Calculations on TlSe-type InGaSe2 (I4/mcm) (+3.6% biaxial strain in the (001) plane, other dimensions held) with PET-OMat-S (machine-learned potential) yield a strain energy per atom of 9.550 meV/atom and a direction-averaged in-plane stress σip (positive for tension) of 1.445 GPa.
With DFT (r2SCAN), we obtain for Mn3FeHg2Al2 (Fmmm) (remark: doubtful) a B0 of 98 GPa.
Calculations on Cd3Be2Se4Te (Imm2) with DFT-PBEsol yield an electron effective mass m* of 0.12 m₀.
Calculations on Sr2ZrTaO6 (I4/m) with DFT (r2SCAN) yield an electronic density of states near the Fermi level (within about 0.2 eV) of 0.216 states/eV per atom.
With DFT-PBEsol, we obtain for Na2CdGeS4 (Pmn2_1) a formation energy from the elements of -0.8 eV per atom.
Calculations on CoCu2Al4 (C2/m) with HISS yield a calculated energy band gap of 0.0 eV.
Calculations on Mn2RhCoAs2 (Pm) with DFT-PBE yield a net magnetic moment μ of 1.1 Bohr magnetons per atom.
With r2SCAN0, we obtain for R-phase BiFeO3 a calculated energy band gap of 4.8 eV.
When Mn3Si (cubic, Fm-3m) is measured, the formation enthalpy is -0.2863 eV/atom (298 K). With DFT-PBEsol, we obtain for Mn3Si (P6_3/mmc) (remark: not the ground state) a formation energy from the elements of -0.3 eV per atom.
Calculations on VAg3 (Pm-3m) with r2SCAN+rVV10 yield a calculated energy band gap of 0.0 eV.
Calculations on Zn2TlAlCl4 (Cm) with DFT-PBEsol yield an average volume per atom of 26 Å³/atom.
Calculations on FeS2I (C2/m) (+1.5% (001) biaxial strain) with hybrid DFT (HSE06) yield a calculated energy band gap of 0.0 eV.
Calculations on Ca3MgZn2N2P2 (Pm) with DFT (r2SCAN) yield an onset energy of strong light absorption (abs. coeff. 10/μm) of 2.527 eV, a reflectance (589 nm) of 29.30 %, a n at 589 nm of 3.357, an imaginary part of the refractive index at 589 nm of 0.087, a n at 193 nm of 1.666 and an imaginary part of the refractive index at 193 nm of 1.770.
With MACE-MPA-0 (machine-learned potential), we obtain for Fe7Ni (Pmmm) (-1.5% biaxial strain in the (001) plane) a strain energy per atom of 6.384 meV/atom and a direction-averaged in-plane stress σip (positive for tension) of -5.901 GPa.
In experiments on HfN (Fm-3m), the volume is 11.53 Å³/atom (diffraction). Calculations on HfN (P6_3/mmc) with PET-OMAD-S (machine-learned potential) yield an average volume per atom of 11 Å³/atom.
Calculations on CoPtPd2 (I-4m2) with rev-vdW-DF2 yield an electronic density of states near the Fermi level (within about 0.2 eV) of 1.231 states/eV per atom, an average vF of 2.890 10⁵ m/s, a spin polarization P close to the Fermi level of -46.40 % and a largest on-site spin moment of 2.007 μ_B.
Calculations on K4NaLiB2P4 (Cm) (at 1 GPa) with r2SCANh yield a calculated min. direct gap of 2.808 eV and a median energy of optical transitions of 5.318 eV.
Calculations on Ti6ZnSn (P4/mmm) (+1.5% biaxial strain in the (001) plane) with DFT (r2SCAN) yield an electronic density of states near the Fermi level (within about 0.2 eV) of 1.090 states/eV per atom, a strain energy per atom of 3.560 meV/atom and a direction-averaged in-plane stress σip (positive for tension) of 2.368 GPa.
Calculations on BaSi4O9 (P-6c2) with SevenNet-l3i5 (machine-learned potential) yield a Voigt–Reuss–Hill shear modulus of 73.37 GPa, a VRH Young's modulus of 186.7 GPa, an elastic stiffness constant C11 of 223.5 GPa, an elastic stiffness constant C12 of 75.38 GPa, an elastic stiffness constant C13 of 89.02 GPa and an elastic stiffness constant C33 of 287.8 GPa.
Calculations on Cu2CdSnS3Se (Cm) (ordered Cm structure with 67% unlike-atom pairs) with PET-OMAD-S (machine-learned potential) yield an average volume per atom of 21 Å³/atom.
With PET-OMAD-S (machine-learned potential), we obtain for LuPd3 (Pm-3m) an aggregate compressional wave velocity VP of 4.452 km/s, a polycrystalline transverse sound velocity of 2.398 km/s and a Debye temperature from elastic constants of 314.4 K.
Measurements on unstrained Nb (Im-3m) find a volume of 18.07 Å³/atom (diffraction). With rev-vdW-DF2, we obtain for Nb (Im-3m) (-2% uniaxial strain along [001]) an average volume per atom of 18 Å³/atom.
Calculations on InAlTeSe2 (Cm) (fixed InAlTeS2 cell) with HSE06+D3(BJ) yield a calculated min. direct gap of 1.263 eV and a hole conductivity effective mass (directional harmonic mean) of 0.497 m₀.
Calculations on Pb3Hg3S4Te2 (P3m1) with DFT-PBEsol yield a formation energy from the elements of -0.2 eV per atom.